Simulation summary

Crystal & Symmetry & Case & Functional & Remark & Result & experiment \\
\hline
tantalum molybdenum oxide (Ta₃MoO₆) & No. 146 & - & GGA-PBEsol & - & volume 11.1 Å³ per atom & - \\
titanium niobium aluminum carbide (TiNbAlC) & No. 187 & neutral He interstitial (Heᵢ), 32-atom cell, from the pure elements & GGA-PBEsol & - & defect formation energy 2.95 eV & - \\
calcium cobalt arsenide (CaCo₂As₂) & - & slab model of the (101) surface, about 11 Å thick (on the ordered crystal's own axes), with Sb for the outermost As & rVV10 & - & density of states within about 0.2 eV of the Fermi level 0.820 states/eV per atom; largest spin moment on one atom 0.000 μB & - \\
Au-Cu-Sn compound AuCuSn₂ & No. 156 & Sn-site In (InSn) (site 1 of 6), 16.7% In & r²SCAN & - & density of states within about 0.4 eV of the Fermi level 0.324 states/eV per atom & - \\
Ni-Zn-Cu compound Ni₂ZnCu & No. 225 & - & GGA-PBEsol & - & lattice constant a 5.627 Å; density 9.182 g/cm³; mean distance to the nearest neighbour 2.437 Å; shortest distance between two atoms 2.437 Å & - \\
ZrTiNb2B8 & Cmmm & - & PET-OMat-S (machine-learned potential) & - & bulk modulus 245 GPa & - \\
sodium yttrium copper sulfide (NaY₂CuS₄) & No. 63 & S-site As (AsS) (next to 2 Cu), 12.5% As & GGA-PBEsol & - & computed gap between filled and empty levels 0.000 eV & - \\
AlSb & R-3m & - & optB88-vdW & - & volume 26.3 Å³ per atom & AlSb (F-43m): volume = 28.86 Å³/atom (diffraction) \\
NaNbO3 & R3c & - & SevenNet-l3i5 (machine-learned potential) & - & volume 12.6 Å³ per atom & volume = 11.93 Å³/atom (84 K, diffraction) \\
hafnium monosilicide & - & slab model of the (100) surface, about 14 Å thick & GGA-PBE & - & work function 2.76 eV & - \\
ε-Au₃In & - & - & PBEsol+D3(BJ) & - & computed band gap 0.00 eV & - \\
lithium scandium sulfide (LiScS₂) & No. 166 & - & B3LYP & - & computed widest gap near the Fermi level 2.957 eV; computed gap between filled and empty levels 2.957 eV & - \\
hcp Al & P63/mmc & neutral Al vacancy, 48-atom cell, from the pure elements & GGA-PBEsol & - & defect formation energy 0.65 eV & Al (Fm-3m): vacancy formation energy = 0.66 eV (recommended monovacancy formation enthalpy) \\
β-GaSe & P63/mmc & sheet, 4 layers & HSE06@PBE & - & ionization potential 5.62 eV & GaSe (P-6m2): ionisation energy = 5.4 eV (ultraviolet photoemission in ultrahigh vacuum) \\
HfSSe & No. 164 & - & PBE+D3(BJ) & - & computed gap between filled and empty levels 0.147 eV & - \\
Nb-Mo compound NbMo₂ & No. 164 & (101̄0) surface, 10.5 Å film & GGA-PBEsol & doubtful: the cells may differ in a second way, such as a distortion that only some of them made, so their differences needn't come from the stated change & surface energy 2.64 J/m² & - \\